DFT results

Calculations on rutile VO2 [P42/mnm] with DFT-LDA yield a volume of 9.3 Å³/atom. As measured, it has a volume of 9.77 Å³/atom (diffraction).
Calculations on YScGa4N6 [Cm] with GGA-PBEsol yield a volume of 12.7 Å³/atom.
With PBE+U, we obtain for GdCrBi3 [Pbcm] a net magnetic moment of 0.85 μB/atom.
Calculations on chalcopyrite InAgSe₂ ((001) biaxial strain, ε = -1%) with DFT-LDA yield an energy relative to the unstrained cell of 0.767 meV/atom and a mean in-plane stress, positive in tension of -0.468 GPa.
Calculations on Ni₁₂PtFeMn₂ [Pmmm] with DFT-LDA (remark: doubtful: it includes the strain energy of another functional's geometry) yield a formation energy of -0.02 eV/atom.
With GGA-PBE, we obtain for MnRuS₄ [Cmmm] (remark: not the ground state) a formation energy of -0.30 eV/atom.
Calculations on LiHS [Pmc21] with HSE06@PBE yield a calculated band gap of 4.59 eV.
Calculations on In8TeSSe6 [R3m] (-2% biaxial strain in the (0001) plane) with PBE+D3(BJ) yield a lattice constant a of 7.937 Å, a lattice constant c of 25.50 Å, a density of 5.557 g/cm³, a mean distance to the nearest neighbour of 2.629 Å, a shortest distance from Te to its first shell of neighbours of 2.801 Å and a longest distance from Te to its first shell of neighbours of 2.801 Å.
Calculations on ZnMnS₂ [Cm] (+2% equibiaxial strain in (010), other strain components zero) with r2SCAN meta-GGA yield a largest spin moment on one atom of 4.170 μB.
With GGA-PBE, we obtain for ordered Si₀.₂₅Ge₀.₇₅O₂ [Immm] ((001) biaxial strain, ε = -1%) an energy relative to the unstrained cell of 4.217 meV/atom and a mean in-plane stress, positive in tension of -6.869 GPa.
Calculations on GaInO₃ [P6₃/mmc] ((0001) biaxial strain, ε = +1.6%) with r2SCAN meta-GGA yield a mean electron effective mass of 0.22 m_e.
With GGA-PBEsol, we obtain for CsCl-type CsBr (+2.4% equibiaxial strain in (110), other strain components zero) a calculated smallest direct gap of 4.238 eV. As measured, unstrained CsBr (Pm-3m) has a band gap of 7.3 eV.